Computed values

revPBE predicts that Co$_{2}$PdPt in Pmmm, no. 47 has a net magnetic moment μ of 1.13 Bohr magnetons per atom.

DFT (PBE) gives B$_{2}$MnMo$_{2}$ in P4/mbm, no. 127 a net magnetic moment μ of 0.00 Bohr magnetons per atom.

PBE+U gives O$_{8}$VZr$_{3}$ in Pm-3m, no. 221 a net magnetic moment μ of 0.09 Bohr magnetons per atom.

DFT (PBEsol) predicts that CrO2 in Pbcn has a net magnetic moment μ of 0.67 Bohr magnetons per atom. When CrO2 (P42/mnm) is measured, the saturation moment per atom is 0.677 μB.

DFT (PBE) gives Fe$_{4}$MnPd$_{5}$ in P2/m, no. 10 (cell parameters taken from MnFe$_{4}$Ni$_{5}$) a net magnetic moment μ of 1.41 Bohr magnetons per atom.

DFT (PBEsol) gives CFeV in P3m1, no. 156 (under uniaxial strain of -0.8% in the [0001] direction) (remark: doubtful) a net magnetic moment μ of 0.34 Bohr magnetons per atom.

DFT (PBEsol) gives Hf$_{2}$NbO$_{8}$Ti in P2, no. 3 (+1.5% strain along [010], no Poisson relaxation) a net magnetic moment μ of 0.06 Bohr magnetons per atom.

DFT (PBEsol) predicts that FeB (iron monoboride) in Cmcm, no. 63 has a net magnetic moment μ of 0.57 Bohr magnetons per atom. When FeB (Pnma) is measured, the saturation moment per atom is 0.549 μB (powder, magnetometry).